Simulation summary

| Compound | Space group | Case | Functional | Result | measured |
|---|---|---|---|---|---|
| 6R-tantalum diselenide | - | Sn_Ta center (site 2 of 2), 1/8 substitution | r²SCAN | N(E) within ~0.4 eV of EF 0.436 states/eV per atom | - |
| α-silicon nitride | - | - | HSE06 | calculated maximum gap around the Fermi energy 6.161 eV; calculated HOMO-LUMO energy gap ΔEHL 6.161 eV | optical gap 5.6 eV (powder, diffuse reflectance edge) |
| ScBiSb2Te6 | No. 8 | V_Sb^{0} center (site 2 of 2), 30-atom supercell | rVV10 | calculated maximum gap around the Fermi energy 0.650 eV; calculated HOMO-LUMO energy gap ΔEHL 0.000 eV | - |
| SrPd5Bi2 | - | (001) slab, roughly 12 angstroms thick, using the ordered phase's crystallographic axes | r²SCAN | WF 4.3 eV | - |
| Ti3Se | No. 223 | - | LDA+SOC | N(E) within ~0.4 eV of EF 1.349 states/eV per atom | - |
| Zr2SiGeO8 | No. 119 | - | r²SCAN | calculated VBM–CBM gap 5.2 eV | - |
| SrMg2PtIn | I4mm | (100) surface, 10.9 Å film | r²SCAN | N(E) within ~0.2 eV of EF 0.533 states/eV per atom | - |
| V4Ni2P3 (010) surface | No. 38 | 20.9 Å thick film | HSE06 | N(E) within ~0.2 eV of EF 0.375 states/eV per atom | - |
| rutile MgF2 | P42/mnm | O substituting for F, 12.5% O | LDA | calculated HOMO-LUMO energy gap ΔEHL 0.421 eV | - |
| ZrTa2NbN4 | P-6m2 | (11-20) surface, 6.0 Å film | r²SCAN+D3(BJ) | surface formation energy 3.1 J m-2 | - |
| KO2Cl | Cmcm | Se substituting for Cl, 1 in 8 | SevenNet-0+D3(BJ) (machine-learned potential) | substitution energy E_sub -1.5 eV | - |
| Y2IrSi2 (010) surface | No. 12 | 8.3 Å thick film | PET-OMAD-S (machine-learned potential) | surface formation energy 1.7 J m-2 | - |